Rb2SrP2O6 in C2/m, T/K = 300
functional: DFT-r2SCAN
lattice thermal conductivity: 1.6 W m⁻¹ K⁻¹
isotopically pure lattice thermal conductivity: 1.6 W m⁻¹ K⁻¹
lattice contribution to the thermal conductivity with 100 nm grains: 1.4 W m⁻¹ K⁻¹
lattice contribution to the thermal diffusivity: 0.88 mm²/s
specific-heat-weighted anharmonic phonon linewidth in percent of frequency: 2.9

Mg3Nb6O11 in P-3m1, C replacing O (C_O), crystallographic site 3f, (x, y, z) = (0.5, 0, 0.5)
functional: r²SCAN with HSE06 band edges
remark: further charges may be stable
double acceptor level (1−/2−) below Ec: 0.13 eV

YPtGa2Al4 in P4/mmm
functional: DFT-r2SCAN
main component Vzz of the EFG tensor at Pt: 8.69 ×10²¹ V/m²
EFG asymmetry parameter η at the Pt site: 0.00

K2Mg(H2P2O7)2·2H2O in P-1, T/K = 300
functional: DFT-r2SCAN
four-phonon share of heat-carrying phonon scattering in per cent: 11
percentage contribution of tunneling to thermal conductivity: 37

Sc4Ru3Ir in I4/mmm
functional: DFT-r2SCAN
absolute value of the nuclear quadrupole coupling constant of iridium: 38.5 MHz
highest nuclear quadrupole resonance frequency of iridium: 19.2 MHz

hexagonal LaBr3 in P63/m, on the r2SCAN+rVV10 structure
functional: G0W0 from r²SCAN, plus r²SCAN's shift by spin-orbit coupling
calculated minimum direct band gap: 5.35 eV
experiment: band gap = 5.9 eV

UFe5Si3 in P4/mmm
functional: DFT-r2SCAN
N(EF) with SOC: 0.70 per eV per atom

Tb3WO6(BO3) in P63, W monovacancy (V_W), in the growth environment that most promotes this defect
functional: r²SCAN with HSE06 band edges
remark: further charges may be stable
formation energy (charge +4, Fermi level at VBM): 1.47 eV
formation energy (charge +3, Fermi level at VBM): 2.10 eV
formation energy (charge +2, Fermi level at VBM): 4.18 eV
formation energy (charge +1, Fermi level at VBM): 5.67 eV
formation energy (charge 0, Fermi level at VBM): 7.33 eV
formation energy (charge -1, Fermi level at VBM): 9.21 eV

NiRuIr in Ama2, 193Ir Mössbauer spectroscopy
functional: DFT-r2SCAN
Ir quadrupole splitting: -0.77 mm/s
main component Vzz of the EFG tensor at Ir: -4.88 ×10²¹ V/m²
EFG asymmetry parameter η at the Ir site: 0.35

Hg3GeTe2F6 in P-3m1
functional: r²SCAN+rVV10
main component Vzz of the EFG tensor at Hg: -64.4 ×10²¹ V/m²
EFG asymmetry parameter η at the Hg site: 0.23
absolute value of the nuclear quadrupole coupling constant of mercury: 602 MHz
highest nuclear quadrupole resonance frequency of mercury: 304 MHz

AlVO4 in P-1, holes
functional: r²SCAN + SOC
remark: The holes are so heavy that they may hop rather than move in bands, which the calculation assumes
peak relaxation-time-normalized power factor at 600 K: 7.2 ×10¹⁰ W/(m K² s)
peak relaxation-time-normalized power factor at 900 K: 7.7 ×10¹⁰ W/(m K² s)

alpha-quartz SiO2 in P3221, Al on Si's site next to C on O's site
functional: DFT-HSE06
total magnetic moment in charge state -2: 1 Bohr magnetons